{"compound": "Ti3NbO8", "space_group": "P2/m, monoclinic", "system": "under biaxial strain of -1.5% in the (100) plane", "method": "GFN1-xTB (tight binding)", "average volume per atom [Å^3/atom]": 9.3}
{"compound": "Sn5Te4", "space_group": "I4/mmm, tetragonal", "method": "r²SCAN", "average volume per atom [Å^3/atom]": 35.0}
{"compound": "MgZn7S6Se2", "space_group": "P3m1", "system": "+1.5% biaxial strain in the (0001) plane", "method": "GGA-PBEsol", "average volume per atom [Å^3/atom]": 20.8}
{"compound": "tetragonal barium tin tetrafluoride", "system": "under biaxial strain of -2.4% in the (001) plane", "method": "PET-OMat-S+D3(BJ) (machine-learned potential)", "average volume per atom [Å^3/atom]": 17.2}
{"compound": "monoclinic zirconium(IV) oxide", "space_group": "P2_1/c, monoclinic", "system": "under biaxial strain of -1% in the (010) plane", "method": "GGA-PBE", "average volume per atom [Å^3/atom]": 11.9, "expt.": "unstrained ZrO2 (P21/c): volume 11.74 Å³/atom (diffraction)"}
{"compound": "Fe2CoPd2Ni", "space_group": "Amm2", "method": "PET-OMat-S (machine-learned potential)", "average volume per atom [Å^3/atom]": 12.8}
{"compound": "caesium lead triiodide", "space_group": "Pm-3m, cubic", "method": "r2SCAN+D3(BJ)", "average volume per atom [Å^3/atom]": 49.7, "expt.": "CsPbI3 (Pnma): volume 44.51 Å³/atom (295 K, diffraction)"}
{"compound": "ThGa2", "space_group": "P6/mmm, hexagonal", "system": "under biaxial strain of +0.75% in the (0001) plane", "method": "PET-OMat-S (machine-learned potential)", "average volume per atom [Å^3/atom]": 22.6, "expt.": "unstrained ThGa2 (P6/mmm): volume 22.17 Å³/atom (diffraction)"}
{"compound": "InGaSe3", "space_group": "R-3, rhombohedral", "method": "GGA-PBE", "average volume per atom [Å^3/atom]": 24.4}
{"compound": "W2MoSi6", "space_group": "C222, orthorhombic", "system": "uniaxial [100] strain of +1.5%", "method": "MACE-MPA-0 (machine-learned potential)", "average volume per atom [Å^3/atom]": 13.5}
{"compound": "ReMoS2Se2", "space_group": "P3m1, trigonal", "method": "PBE+D3(BJ)", "average volume per atom [Å^3/atom]": 18.1}
{"compound": "La4Ti3O12", "space_group": "R-3, rhombohedral", "method": "r2SCAN+D3(BJ)", "average volume per atom [Å^3/atom]": 12.2, "expt.": "volume 12.33 Å³/atom (diffraction)"}
{"compound": "InGaTe3", "space_group": "Cc, monoclinic", "method": "GGA-PBE", "average volume per atom [Å^3/atom]": 35.3}
{"compound": "TiWO5", "space_group": "Amm2, orthorhombic", "system": "uniaxial [001] strain of +1.5%", "method": "PET-OMat-S (machine-learned potential)", "average volume per atom [Å^3/atom]": 13.6}
{"compound": "TaMo2", "space_group": "Fmmm, orthorhombic", "method": "MACE-MPA-0 (machine-learned potential)", "average volume per atom [Å^3/atom]": 16.5}
{"compound": "TaPt3S6Te2", "space_group": "P-6m2", "method": "PBE+D3(BJ)", "average volume per atom [Å^3/atom]": 19.3}
{"compound": "Nd4Fe10ZnGe3", "space_group": "R-3m, rhombohedral", "method": "GGA-PBE", "average volume per atom [Å^3/atom]": 16.6}
{"compound": "calcium nitride bromide", "space_group": "R-3m, rhombohedral", "method": "PBE+D3(BJ)", "average volume per atom [Å^3/atom]": 20.0}
{"compound": "MoRuN", "space_group": "I-4m2, tetragonal", "system": "pressure: 8 GPa", "method": "r²SCAN", "average volume per atom [Å^3/atom]": 11.4}
{"compound": "orthorhombic tridymite (silicon(IV) oxide)", "space_group": "C222_1, orthorhombic", "method": "GGA-PBE", "average volume per atom [Å^3/atom]": 15.7, "expt.": "volume 15.08 Å³/atom (diffraction)"}
{"compound": "BiMn2SbO6", "space_group": "R3, rhombohedral", "method": "GGA-PBE", "average volume per atom [Å^3/atom]": 12.8}
{"compound": "Cs4InNbBr12", "space_group": "R-3m", "system": "+1.6% uniaxial strain along [11-20]", "method": "GGA-PBE", "average volume per atom [Å^3/atom]": 40.5}
{"compound": "ordered Zr0.25Ti0.75Si0.5Ge0.5", "space_group": "Pm, monoclinic", "system": "under biaxial strain of -1.5% in the (001) plane", "method": "r²SCAN", "average volume per atom [Å^3/atom]": 15.9}
{"compound": "PtCu3Al6", "space_group": "Pm", "system": "-2% uniaxial strain along [001]", "method": "GGA-PBEsol", "average volume per atom [Å^3/atom]": 14.8}